First-principles data

compound  space group  case  functional  remark  E_vac − E_VBM [eV]  lab value
potassium sulphide(111) surface  #225  17.0 Å thick layer  r2SCAN meta-GGA  -  3.33  -
Br2 Cu1 Li1(100) surface  #31  8.0 Å thick layer  DFT (PBE)  -  5.11  -
CuPt-type In0.5Al0.5P(11-20) surface  -  6.1 Å thick layer  DFT (PBE)  -  5.45  -
Ge1 S2 Sb2 Te2  #160  two-dimensional (2D) nanosheet, 1 monolayer  rVV10  doubtful  6.36  -
AlGaMgO4  R3m  (11-20) surface, 6.3 Å film  DFT (PBEsol)  -  6.18  -
2H-aluminum nitride(11-20) surface  -  11.0 Å thick layer  DFT (PBEsol)  -  5.85  AlN (P63mc): ionisation energy = 9.5 eV (air-exposed epitaxial film, unchanged after sputter and anneal, synchrotron ARUPS)
2H-WS2  P63/mmc  sheet, 2 layers  PBE0@PBE  -  5.95  WS2 (R3m): ionisation energy = 5.74 eV (film, 1 layer)
Al1 As2 Ga4 In1 P4(010) surface  #8  17.8 Å thick layer  DFT (PBE)  -  5.09  -
antifluorite rubidium sulfide(111) surface  -  18.1 Å thick layer  r2SCAN+D3(BJ)  -  3.01  -
In1 N3 Sc1 Y1  -  (010)-oriented film, ~7 Å thick, indexed on the ordered crystal's axes, outermost Y replaced by Ga  WC  -  4.61  -
chalcopyrite magnesium silicon nitride(110) surface  -  8.2 Å thick layer  HSE06@PBE  -  6.24  -
CdPSe3  R-3  sheet, 1 layer  DFT-LDA  -  5.82  -
Al2GeSiO7  Cm  (010) surface, 11.8 Å film  LAK  -  7.53  -
Ru1 Te1 Ti1(110) surface  #216  8.6 Å thick layer  WC  -  4.09  -
2H delafossite cuprous aluminate(11-20) surface  -  7.1 Å thick layer  DFT-LDA  -  5.06  -
zinc-blende SiGe  F-43m  (110) surface, 5.9 Å film, hydrogen-capped  DFT-LDA  -  4.81  -